According to LDA, BiZnCuS4 (I-4, no. 82) (0.5 GPa) has a computed electronic band gap of 0.00 eV.
At the GGA-PBE level, NiBa2Ge3 (Fddd, no. 70) shows a volume of 26.6 Å3/atom.
At the GGA-PBEsol level, Fe2Co3Pt3 (P4mm) shows a ρ_calc of 14.48 g/cc, a mean nearest-neighbour distance of 2.514 Å, a lattice constant a of 3.734 Å, a length of lattice vector c of 7.187 Å and a ⟨d⟩ from the Pt site to its 12 NNs of 2.666 Å.
According to PBE+U, LiErSe2 (R-3m) (+2.4% biaxial strain in the (0001) plane, other dimensions held) has a largest local magnetic moment (spin contribution) of 2.988 μB.
At the GGA-PBE level, Sr2TiNbO6 (P4/mmm) shows an E_form of -3.01 eV per atom.
At the PET-OMAD-S (machine-learned potential) level, BiSbSe3 (C2) (remark: without LO-TO splitting) shows a highest optical phonon frequency at Γ of 185 cm⁻¹.
According to GGA-PBE, Al3InAs4 (P-43m) (-1% uniaxial strain along [110]) has a ρ_calc of 4.153 g/cc, a mean nearest-neighbour distance of 2.504 Å, a minimum distance from Al to its nearest neighbors of 2.486 Å, a longest Al–neighbour distance in the first coordination sphere of 2.494 Å and an average lateral strain of 0.251 %.
In experiments on TlGaTe2 (I4/mcm), the volume is 30.48 Å³/atom (diffraction). At the PET-MAD-S 1.6 (machine-learned potential) level, TlGaTe2 (I4/mcm) shows a volume of 31.7 Å3/atom.
At the GGA-PBE level, Ti2N2O (Cc, no. 9) (-3.6% biaxial (001) strain at constant perpendicular cell length) (remark: doubtful: the result may have an error that comes from the set-up or the analysis) shows an effective mass of electrons of 1.48 m₀.
According to SevenNet-l3i5 (machine-learned potential), Nb2ZrBa3O9 (P4/mmm, no. 123) has a B_0 of 154 GPa.
At the PW91 level, Si2CGe (Pm) (at 3 GPa) shows a volume of 15.6 Å3/atom.
At the TPSS level, Ga2AlAs3 (I-4m2) (+2% uniaxial strain along [110]) shows a computed E_g^dir of 0.808 eV.
According to GGA-PBEsol, In8Ag3Ni (C2, no. 5) (+0.5% [001] uniaxial strain) has a longest In–neighbour distance in the first coordination sphere of 3.778 Å and an average lateral strain of -0.176 %.
At the PET-OMat-S+D3(BJ) (machine-learned potential) level, AlGa2P3 (Cm, no. 8) shows an E_form of -0.46 eV per atom.
At the GGA-PBE level, a two-dimensional crystal of ZnSnTe2 (-1.5% in-plane biaxial strain) (remark: doubtful) shows an ionization energy of 5.56 eV.
At the PET-MAD-S 1.6 (machine-learned potential) level, AlGaAsSb (R3m, no. 160) (2 GPa) shows a frequency of the lowest Γ-point optical mode (negative values denote imaginary frequencies) of 57.30 cm⁻¹.
According to PBE+U, VNdKO4 (Pbcm, no. 57) has a lattice constant a of 12.97 Å, a b lattice parameter of 5.555 Å and a length of lattice vector c of 5.510 Å.
According to LDA, ordered W0.5Mo0.5 (Cmmm, no. 65) has an electronic density of states near the Fermi level (within about 0.2 eV) of 0.547 states/eV per atom and an average band velocity magnitude at E_F of 7.793 10⁵ m/s.
At the WC level, ZnSnSeTe (P3m1, no. 156) shows an E_form of -0.22 eV per atom.
At the GGA-PBEsol level, Ni5Gd (P6/mmm, no. 191) (+3% [11-20] uniaxial strain) shows an electronic density of states near the Fermi level (within about 0.2 eV) of 1.135 states/eV per atom, a DOS spin polarization near E_F of -12.07 %, a largest local magnetic moment (spin contribution) of 6.869 μB, a total energy per atom referenced to zero strain of 6.581 meV atom⁻¹ and a tension-positive uniaxial stress of 5.154 GPa.
At the rev-vdW-DF2 level, MgSnO2 (Aem2, no. 39) shows a ρ_calc of 5.445 g/cc, a mean nearest-neighbour distance of 2.063 Å, a lattice constant a of 10.41 Å, a b lattice parameter of 4.526 Å, a length of lattice vector c of 4.533 Å and a ⟨d⟩ from the Mg site to its 2 NNs of 2.000 Å.
At the GGA-PBEsol level, ZnCd3S3Se (R3m, no. 160) shows a θ_D from elastic constants of 231.4 K.
According to MACE-MPA-0 (machine-learned potential), TiKPI (R3m, no. 160) has a B_0 of 36 GPa.
According to SCAN, Co6WTa (P-6m2, no. 187) has a volume of 11.3 Å3/atom.